compound; symmetry; case; functional; remark; calculated band gap [eV]; experimental value
LuPd2Ga2; No. 139; -; MS2; -; 0.00; -
TiZr2V; F-43m; on the lattice of TiNb2V; HSE12s; -; 0.00; -
PbHg2ZnSe4; No. 6; -; B1WC; -; 1.02; -
HfSnPt2Se8; P2/m; -1.2% uniaxial strain along [100]; LDA; -; 0.00; -
AlSbO4; No. 13; on the lattice of AlVO4; PBEsol; -; 3.21; -
TiTa2Mo3; No. 123; -; HSE06; -; 0.00; -
WO3; P4/nmm; -1.2% biaxial strain in the (100) plane; RS-DDH; -; 1.93; unstrained WO3 (phase not stated): band gap = 2.8 eV (orthorhombic)
Sr2MgS3; No. 164; -; HSE06; -; 3.46; -
Ba2BiNbO6; No. 148; -; HSE06; -; 3.17; Ba2BiNbO6 (double perovskite, R-3): band gap = 2.8 eV (film, 300 K, UV-vis-NIR absorption)
Ca3At4I2; P-1; -; r²SCAN+rVV10; -; 3.76; -
Sr2SnS3Se; No. 40; -; HSE06; -; 3.22; -
SrTaIr2Al; No. 119; on the lattice of SrHfIr2Al; LAK; -; 0.00; -
Zn2Ge2P3As; No. 5; -; LDA; -; 0.94; -
ZnWF6; No. 149; -; r2SCAN; doubtful: a missing or small moment may come from starting with too little spin, or none; 0.00; -
ZrTe; No. 129; -; HSE12; -; 0.00; -
NaSrBi; F-43m; -; WC; -; 0.88; -